Simulation summary

Crystal & Space group & System & Theory & Remark & Result & experiment \\
\hline
tetragonal PtCu2O4 & I41/a & - & PET-MAD-S 1.6 (machine-learned potential) & - & lowest optical phonon frequency at Γ (imaginary shown as negative) 104.9 cm⁻¹ & - \\
orthorhombic CrTiCN & Pmmm & - & DFT (PBE) & - & longest C–neighbour distance in the first coordination sphere 2.124 Å & - \\
WMo4S10 & Cm & +3% biaxial strain in the (100) plane & PBE+D3(BJ) & doubtful & CBM effective mass 0.61 m0 & - \\
orthorhombic RuCoTiSi6 & Imm2 & - & DFT (PBE) & - & E_f -0.40 eV per atom & - \\
Pb2TiRuO6 & I4/m & -1.6% uniaxial strain along [001] & DFT (PBEsol) & - & mean density of states in a window of roughly ±0.2 eV centred on EF 0.329 states/eV per atom; spin polarisation of the electronic states near the Fermi level -43.71 %; highest spin magnetic moment among all atomic sites 1.291 Bohr magnetons; total energy per atom referenced to zero strain 2.395 meV atom⁻¹; stress along the uniaxial loading direction (positive for tension) -3.750 GPa & - \\
monoclinic ZrGeSi4N8 & Pm & under uniaxial strain of +2% in the [001] direction & HSE06@PBE & - & calculated direct gap Eg,dir 3.901 eV & - \\
tetragonal Ag6InSn & P4/mmm & - & DFT (PBEsol) & - & lattice constant a 4.156 Å; lattice parameter c 8.315 Å; mass per unit volume 10.18 g/cm^3; mean NN distance 2.932 Å; shortest In nearest-neighbour distance 2.930 Å; longest In–neighbour distance in the first coordination sphere 2.939 Å & - \\
cubic Sb2Sn2O7 & Fd-3m & - & DFT (PBEsol) & - & V/N 13.2 A^3/atom & - \\
hexagonal NaCdP & P63mc & - & DFT (LDA) & - & bulk modulus K 36 GPa & - \\
monoclinic ZrGeSiO6 & P2 & - & SCAN & - & calculated energy gap 5.06 eV & - \\
full-Heusler CrCo2Al & - & - & DFT (r2SCAN) & - & magnetic moment per atom 0.75 μB per atom & saturation moment per atom 0.388 μB (ground state) \\
orthorhombic FePI & Pmn21 & - & SevenNet-0 (machine-learned potential) & - & bulk modulus K 87 GPa & - \\
trigonal VSiCSn & P3m1 & - & PET-OMat-S (machine-learned potential) & - & E_f 0.75 eV per atom & - \\
orthorhombic YIn2N3 & Immm & +0.8% isotropic strain within the (001) plane & HSE06@PBE & - & calculated direct gap Eg,dir 1.351 eV & - \\
tetragonal Mg2ZnO3 & I4/mmm & +1.6% isotropic strain within the (001) plane & GLLB-SC & - & direction-averaged hole mass mh (harmonic mean) 0.995 m0 & - \\
orthorhombic K2S3 & Cmc21 & (001)-plane biaxial strain: +3%, cell clamped out of plane & DFT (PBEsol) & - & lowest optical phonon frequency at Γ (imaginary shown as negative) 59.80 cm⁻¹; average high-frequency dielectric constant 4.159; zero-frequency electronic refractive index (directional average) 2.039 & - \\
cubic LaAg & Pm-3m & - & DFT (PBEsol) & - & V/N 26.4 A^3/atom & volume 26.58 Å³/atom (diffraction) \\
cubic Ba2ZrNbO6 & Fm-3m & - & DFT (PBE) & - & ν_VRH 0.270; longitudinal wave speed cL in a polycrystal 6.582 km s⁻¹; transverse acoustic velocity vT in polycrystalline form 3.696 km s⁻¹; Debye temperature from elastic constants 501.9 K & - \\
tetragonal Ni7Au & P4/mmm & - & DFT (PBE) & - & E_f 0.06 eV per atom & - \\
rhombohedral RuH3 & R-3c & - & revPBE & - & magnetic moment per atom 0.09 μB per atom & - \\
WMoTe4 & - & sheet & DFT (r2SCAN) & - & E_vac − E_CBM 3.84 eV & - \\
TiTaRuCo5 & Pmm2 & +1% biaxial strain in the (100) plane & DFT (r2SCAN) & - & lattice constant a 3.660 Å; lattice parameter b 3.592 Å; lattice parameter c 7.324 Å; mass per unit volume 10.77 g/cm^3; mean NN distance 2.531 Å; shortest Ti nearest-neighbour distance 2.510 Å & - \\
Zr2S3Se & - & sheet & LDA+SOC & doubtful & CBM effective mass 3.72 m0 & - \\
trigonal YLuO3 & P3m1 & +2% isotropic strain within the (11-20) plane & DFT (PBE) & - & V/N 13.5 A^3/atom & - \\
orthorhombic MgZn3O4 & Pmm2 & -3% isotropic strain within the (001) plane & BLYP & - & total energy per atom referenced to zero strain 8.299 meV atom⁻¹; average in-plane stress (tensile positive) -3.482 GPa & - \\
cubic HfNiGe & F-43m & +1% isotropic strain within the (001) plane & DFT (PBE) & without LO-TO splitting & highest-frequency Γ mode without LO–TO splitting 235 cm⁻¹ & - \\
trigonal LaInO3 & P3m1 & - & rSCAN & - & E_f -2.66 eV per atom & - \\
Ge3SiO8 & Cmmm & +3% biaxial strain in the (001) plane, other dimensions held & DFT (LDA) & - & calculated energy gap 1.63 eV & - \\
cubic CsK3Cl4 & Pm-3m & - & hybrid DFT (HSE06) & - & calculated energy gap 5.82 eV & - \\
monoclinic HfTi3VN5 & Cm & +2% isotropic strain within the (100) plane & MACE-MPA-0 (machine-learned potential) & - & V/N 10.1 A^3/atom & - \\
cubic BaTiO3 & - & input space group Pmmm, No. 47 & DFT (PBE) & - & mass per unit volume 5.919 g/cm^3; mean NN distance 2.182 Å; lattice constant a 4.029 Å; smallest separation between any titanium atom and another atom 2.015 Å & density 6.02 g/cm³ (cubic), a = 4.035 Å (298 K, diffraction) \\
monoclinic Ag3In4Sn & Pm & +2% [001] uniaxial strain, lateral dimensions fixed & DFT (PBEsol) & - & mean NN distance 2.864 Å; shortest In nearest-neighbour distance 2.785 Å; longest In–neighbour distance in the first coordination sphere 3.781 Å & - \\